First-principles data

Task: estimate the rVV10 result for C10H6S2 [P-1] (P = 1 GPa).
Answer: volume 10.5 Å³/atom
In the lab, C10H6S2 (P-1) at ambient pressure shows a volume of 11.80 Å³/atom (298 K, diffraction).

Task: estimate the HISS result for Pt2NiSi3 [R3m] (-3% (11-20) biaxial strain).
Answer: volume 14.8 Å³/atom

Q: What does MACE-MPA-0 (machine-learned potential) give for Nb4W3Mo2 [P-3m1]?
A: The elastic constant C44 is 125.9 GPa, the Poisson's ratio (Hill average) is 0.351, the longitudinal speed of sound in a polycrystal is 5.710 km/s, the transverse speed of sound in a polycrystal is 2.732 km/s and the elastic Debye temperature is 356.7 K.

Task: estimate the GGA-PBEsol result for Sr6AlGaO2 [P4/mmm] (P4/mmm order with 67% unlike pairs).
Answer: theoretical band gap 0.00 eV

Q: What does GGA-PBEsol give for NaCrTe2 [R-3m]?
A: The theoretical band gap is 0.00 eV.

Q: What does r²SCAN give for Ge7Si4C3 [R3m] (+1.6% biaxial strain in the (0001) plane)?
A: The density of states within about 0.4 eV of the Fermi level is 0.065 states/eV per atom, the energy relative to the unstrained cell is 5.839 meV/atom and the mean in-plane stress, positive in tension is 3.426 GPa.

Task: estimate the r²SCAN result for WMo3 [P2_1/m].
Answer: lattice constant a 5.276 Å, lattice constant b 2.635 Å, lattice constant c 9.271 Å, density 12.15 g/cm³, mean distance to the nearest neighbour 2.633 Å and β of the conventional cell 90.02 °

Task: estimate the B3PW91 result for EuAgTeF [P4/nmm].
Answer: largest spin moment on one atom 6.714 μB

Task: estimate the PET-OMAD-S (machine-learned potential) result for W3Ge4 [I4/mmm].
Answer: bulk modulus 200 GPa

Q: What does GGA-PBEsol give for Al6MoO12 [R-3]?
A: The volume is 9.1 Å³/atom.

Q: What does HSE give for Mg2Si2SbPAs2 [P1]?
A: The theoretical band gap is 1.50 eV.

Q: What does GGA-PBEsol give for MnRu4Sn3 [I4/mmm]?
A: The density of states within about 0.4 eV of the Fermi level is 0.502 states/eV per atom, the shear modulus (Hill average) is 91.57 GPa, the Young's modulus (Hill average) is 239.2 GPa, the highest zone-centre vibration of the computed cell is 243.3 cm⁻¹, the largest spin moment on one atom is 3.417 μB and the Poisson's ratio (Hill average) is 0.306.